Computed values

Pb₂TiSnO₆ (P4mm, tetragonal), ε_biax = +2% in the (001) plane by HSEsol => calculated lowest direct bandgap 3.024 eV
GaScO3 (R3c), on the lattice of GaAlO3 by HSEsol => calculated lowest direct bandgap 7.323 eV
NaLiV₂O₄ (P3̄m1, trigonal) by GW (G0W0@PBE) => calculated lowest direct bandgap 1.732 eV
Sn₃SiGe₄ (P3m1, trigonal) by HSE (remark: doubtful: the step to a band edge, which was taken from another method's bands, may not hold here) => calculated lowest direct bandgap 0.487 eV
MgCdS2 (P3m1) by HSE06@PBE => calculated lowest direct bandgap 2.833 eV
SnAl₂HfO₆ (P4/mmm, tetragonal) by LAK => calculated lowest direct bandgap 2.763 eV
Ga2O3 (Pbcn), +2.4% biaxial strain in the (001) plane by HSE06@PBE => calculated lowest direct bandgap 3.692 eV; vs measured: unstrained Ga2O3 (β, C2/m): smallest direct gap = 4.9 eV (ARPES)
AlB2N3 (Cm) by GW (G0W0@PBE) => calculated lowest direct bandgap 4.980 eV
Sc3In2N5 (I4/mmm) by HSE => calculated lowest direct bandgap 1.447 eV
W₄Se₇Te (P3m1, trigonal), ε_biax = -3% in the (0001) plane by PBE+D3(BJ) => calculated lowest direct bandgap 1.085 eV
monoclinic HfO2 (P21/c), at 5 GPa by GGA-PBE => calculated lowest direct bandgap 4.087 eV; vs measured: HfO2 (monoclinic, P21/c) at ambient pressure: smallest direct gap = 5.61 eV (powder, 300 K, diffuse reflectance)
LuAgV4O12 (P-1) by PBE0 => calculated lowest direct bandgap 3.495 eV